DFT results

Th-Ni-Al compound ThNi<sub>2</sub>Al (#194), (10-13) surface plane, NSP calculation; r²SCAN; surface energy σ 1.5 J m-2
Ti<sub>3</sub>GaC<sub>2</sub> MAX phase; r²SCAN; modulus of elasticity in shear 136.6 GPa; Young's modulus 324 GPa
Ti-Fe-Al compound Ti<sub>2</sub>Fe<sub>4</sub>Al<sub>3</sub> (#166); PBEsol; density 5.62 g/cm^3; E<sub>compound</sub> − E<sub>competing</sub> phases 170 meV atom⁻¹; N(E<sub>F</sub>) 1.11 per eV per atom
AuGaSe<sub>2</sub> (gold gallium selenide) (#122); HSE06; calculated minimum vertical gap between the valence and conduction bands 0.26 eV
rhombohedral SbI3 (R-3); diffusion Monte Carlo on cohesion (with LDA's fixed nodes, against r2SCAN+rVV10); change in cohesive energy on going from DFT to diffusion QMC -0.20 eV/atom
hexagonal germania; derived from AFQMC on cohesion (with the RPA's size correction); electron correlation contribution to the cohesive energy 2.04 eV/atom
antipovite (Cu<sub>5</sub>O<sub>2</sub>(PO<sub>4</sub>)<sub>2</sub>); r2SCAN+U; density 4.76 g/cm^3; E<sub>compound</sub> − E<sub>competing</sub> phases 10 meV atom⁻¹
Cd<sub>5</sub>OS<sub>4</sub> (100) surface (#119); r2SCAN+rVV10; surface energy σ 0.6 J m-2
LaMn<sub>6</sub>Ge<sub>6</sub> (lanthanum manganese germanide) (#191); r²SCAN; heat of formation -0.2 eV/atom
CaZn<sub>2</sub>O<sub>3</sub> (calcium zinc oxide) (#71); r2SCAN+rVV10; net magnetic moment μ 0.0 Bohr magnetons per atom
Ba<sub>3</sub>ZrNb<sub>2</sub>O<sub>9</sub> (barium zirconium niobium oxide) (#194); r²SCAN; heat of formation -3.2 eV/atom
DyMg (Pm-3m), (110) surface; r²SCAN; surface energy σ 1.0 J m-2
U-Mg-Ni compound UMg<sub>3</sub>Ni<sub>8</sub> (#160); r²SCAN; density 8.12 g/cm^3; E<sub>compound</sub> − E<sub>competing</sub> phases -6 meV atom⁻¹; atomisation energy per atom 4.19 eV/atom; N(E<sub>F</sub>) 0.70 per eV per atom
V-W compound V<sub>7</sub>W (#166), (0001) surface plane; r²SCAN; surface energy σ 2.6 J m-2
Ce<sub>3</sub>OsSi (cerium osmium silicide) (#69); r²SCAN; volume 23 Å^3/atom
kotoite-type cadmium orthoborate; an optimally tuned hybrid (PBE-based, with a spin-orbit correction); calculated direct–fundamental bandgap difference (optimally tuned hybrid functional) 0.00 eV
NbFe6Ge6 (P6/mmm), (10-11) surface; r²SCAN; surface energy σ 1.4 J m-2
low clinoenstatite magnesium metasilicate; r²SCAN; net magnetic moment μ 0.0 Bohr magnetons per atom
Li2MoO4 (R-3); r2SCAN+U; volume 13 Å^3/atom; vs lab value: volume 13.49 Å³/atom (150 K, diffraction)
AgTiF<sub>6</sub> (silver titanium fluoride) (#2); r2SCAN+U+rVV10; modulus of elasticity in shear 16 GPa; Young's modulus 41 GPa
Zr-Ti compound ZrTi<sub>3</sub> (#194); r²SCAN; bulk modulus B<sub>0</sub> 109 GPa
alpha-cadmium diphosphide; HSE06; volume 23 Å^3/atom; vs lab value: volume 23.07 Å³/atom (diffraction)
zirconium digermanide (ZrGe<sub>2</sub>) (#63); the RPA on the bulk modulus (on r2SCAN's orbitals); RPA bulk modulus 120.1 GPa
cadmium diarsenide (CdAs<sub>2</sub>) (#98); r2SCAN+rVV10; calculated minimum vertical gap between the valence and conduction bands 1.13 eV
SrZn2N2 (P-3m1); HSEsol; volume 13 Å^3/atom
Lu-Co-Ru compound Lu<sub>2</sub>Co<sub>3</sub>Ru (#194); r²SCAN; density 11.34 g/cm^3; E<sub>compound</sub> − E<sub>competing</sub> phases 14 meV atom⁻¹; atomisation energy per atom 5.11 eV/atom; N(E<sub>F</sub>) 0.76 per eV per atom
beta-NaFeO2-type cadmium germanium nitride; r2SCAN+rVV10; volume 13 Å^3/atom
CoAlSi (cobalt aluminum silicide) (#11), (100) surface plane, NSP calculation; r²SCAN; WF 4.5 eV
SiTe (Cmcm); HSE06; calculated band gap 0.0 eV; vs lab value: SiTe (amorphous): optical gap 1.24 eV (mobility edge to mobility edge transition, pump-probe reflectivity)
CuZn2InSe4 (I-42m), (102) surface; r²SCAN; surface energy σ 0.4 J m-2
BeSeO4 (I-4); r²SCAN; modulus of elasticity in shear 29 GPa; Young's modulus 68 GPa
V<sub>12</sub>FeSi<sub>3</sub> (vanadium iron silicide) (#47), double counting: fixed, kelvin: 600; r2SCAN+DMFT at 600 K with a fixed double counting, paramagnetic; DMFT bandgap E<sub>g</sub> in the PM phase 0.0 eV; ratio of the DMFT effective mass to the band mass 1.22; maximum persistent local magnetic moment along one axis in the paramagnetic state (DMFT) 0.17 μB